According to GGA-PBE, tetragonal BLiO2 has a lattice constant a of 4.213 Å, a lattice constant c of 6.611 Å, a density of 2.816 g/cm³, a mean distance to the nearest neighbour of 1.613 Å and a shortest distance between two atoms of 1.495 Å. In experiments on BLiO2 (I-42d), a = 4.196, c = 6.511 Å (X-ray diffraction). In experiments on BLiO2 (phase not stated), the density is 2.18 g/cm³ (298 K, monoclinic).

At the vdW-DF2 level, Al2NiTa (100) in I-4m2 (5.7 Å thick) (remark: doubtful: it includes the strain energy of another functional's geometry) shows a surface energy of 1.66 J/m².

According to HSEsol, the (0001) surface of A-type Y2O3 in P-3m1 (5.8 Å film) has an ionization potential of 7.47 eV.

According to PET-OMat-S (machine-learned potential), a neutral In vacancy (V(In)) in hexagonal InN (36-atom simulation cell, In-rich chemical potentials) has a defect formation energy of 6.08 eV.

According to GGA-PBEsol, Ge3SiSn2 in P3m1 has a lattice constant a of 4.187 Å and a lattice constant c of 10.30 Å.

At the GGA-PBEsol level, marcasite CrSb2 (001) (7.9 Å thick) shows a density of states within about 0.2 eV of the Fermi level of 0.670 states/eV per atom, a spin polarisation near the Fermi level of 31.73 % and a largest spin moment on one atom of 3.418 μB.

According to GGA-PBE, AlAs5Ga2In2 (11-20) in R3m (8.4 Å thick) has a mean distance to the nearest neighbour of 2.510 Å, a distance between the film's outermost nuclei of 7.184 Å and a shortest distance between two atoms of 2.459 Å.

At the GGA-PBE level, HfN5Ti4 in I4/m shows a lowest optical phonon at the zone centre (negative if imaginary) of 162.7 cm⁻¹.